{"formula": "YPd2Mg3", "sg": "P6/mmm", "case": "on the lattice of YNi2Mg3", "xc": "HSE03", "calculated band gap [eV]": 0.0}
{"formula": "B3AlNP3", "sg": "Amm2", "xc": "GAM", "formation energy [eV per atom]": -0.1}
{"formula": "C2H4N2O2", "sg": "P21/c", "case": "at 3 GPa", "xc": "LAK", "hole mass (harmonic mean over directions) [m_e]": 2.351}
{"formula": "AgFr2Br6", "sg": "Fm-3m", "xc": "PET-MAD-S 1.6 (machine-learned potential)", "formation energy [eV per atom]": -1.1}
{"formula": "ordered Mg0.2Hg0.4Zn0.4Te", "sg": "C2", "xc": "PBEsol", "remark": "doubtful: it relaxed to a cell whose proportions differ from the given one's by over 8%", "energy relative to the I-4m2 order [meV/atom]": 0.647}
{"formula": "Al2YInN4", "sg": "P3m1", "case": "+3% biaxial strain in the (0001) plane", "xc": "PBEsol", "lowest optical phonon at the zone centre (negative if imaginary) [cm⁻¹]": 64.92, "mean electronic relative permittivity": 6.462, "long-wavelength refractive index (mean over directions)": 2.542}
{"formula": "D03 triiron silicide", "xc": "PBEsol", "volume [Å³ per atom]": 11, "expt.": "volume = 11.24 Å³/atom (diffraction)"}
{"formula": "Al2PdF5", "sg": "P4/mmm", "xc": "r2SCAN", "formation energy [eV per atom]": -1.2}